- C5Hf6 (C2/m): PET-OMat-S (machine-learned potential) average volume per atom 14 Å³/atom
- Hf2S8SnZr (P-42m), pressure: 5 GPa: DFT (LDA) (remark: doubtful) reciprocal of the direction-averaged inverse hole effective mass 0.699 mₑ
- D019 Fe3Ge (P63/mmc): DFT-PBEsol average volume per atom 12 Å³/atom; vs experiment: volume = 12.21 Å³/atom (diffraction)
- LiCo3C (Pm-3m): LAK (remark: doubtful) average volume per atom 11 Å³/atom
- CrNbS4 (P-6m2), pressure: 6 GPa: revPBE+SOC (remark: doubtful) N(E) within ~0.2 eV of EF 0.454 states/eV per atom
- AgBr6Li2Sb (Fm-3m): DFT-r2SCAN mass per unit volume 3.542 g/cm³, average nearest-neighbor distance 2.991 Å, lattice parameter a 11.07 Å, avg. NN distance at the Li site (12 neighbors) 3.913 Å
- ordered Sn0.5Ge0.5O2 (Cmmm), [001], [010] shear strain component = +1.8%: MACE-MPA-0 (machine-learned potential) (remark: without LO-TO splitting) ω_max(Γ) 733 cm^-1
- In2S2Se2Zn (Cmm2): DFT-r2SCAN (remark: doubtful: it includes the strain energy of another functional's geometry) E_f -0.8 eV per atom
- C2Ge2PbSi3 (P3m1): revPBE+D3(BJ) minimum optical phonon frequency ω_min at the Γ point (imaginary modes negative) 50.99 cm^-1
- GeS4SbSc (Cmme): SCAN (remark: doubtful: the gap is so narrow that the bands may be crossed or inverted) calculated band gap 0.0 eV
- ordered Hf0.5Ti0.5C (P4/mmm): PET-MAD-S 1.6 (machine-learned potential) (remark: without LO-TO splitting) ω_max(Γ) 640 cm^-1
- cubic Laves phase Pd2Sr: DFT-PBEsol N(E) within ~0.2 eV of EF 0.483 states/eV per atom